DFT results

Compound & Symmetry & Case & Functional & Remark & Result & measured \\
\hline
TaMo2CrN4 & P-6m2 & neutral chromium vacancy defect (v(Cr)), 32-atom simulation cell & DFT (LDA) & - & DOS within ~0.4 eV of E_F 0.395 states/eV per atom & - \\
strontium dichloride & - & film, in (010) orientation,, ca. 13 Å thick & DFT-PBEsol & - & E_vac − E_CBM 2.50 eV & - \\
Zn3SSeTe & P3m1 & (11-20) slab, 6.1 Å thick film & DFT-PBE & - & IP 5.62 eV & - \\
zinc-blende aluminium arsenide & F-43m & - & DFT-PBEsol & - & lattice constant a 5.681 angstrom; mass density 3.691 g/cc; ⟨d_NN⟩ 2.460 angstrom; mean interatomic distance between arsenic and its 4 nearest neighbouring atoms 2.460 angstrom & a = 5.66 Å (zincblende, 291 K), density = 3.79 g/cm³ (298 K) \\
NbCoPb & Imm2 & iron on the cobalt site (Fe(Co)), +3% equibiaxial strain parallel to (110), Fe doping level 12.5% & DFT-PBEsol & doubtful: the moment doesn't fit the electron count, so bands are partly filled on this k-mesh & net spin magnetisation per cell 0.899 μB; maximum spin magnetic moment on a single atom 0.850 μB & - \\
Nowotny–Juza LiCdAs & - & (110) slab, 6.7 Å thick film & DFT-PBE & - & IP 4.32 eV & - \\
bcc metallic lead & - & - & SevenNet-l3i5 (machine-learned potential) & - & volume per atom 32.0 Å3/atom & Pb (Fm-3m): volume = 30.32 Å³/atom (diffraction) \\
ordered Hf0.5Zr0.5O2 & I4_1/a & (110) slab, 3.6 Å thick film & DFT-PBEsol & - & IP 6.13 eV & - \\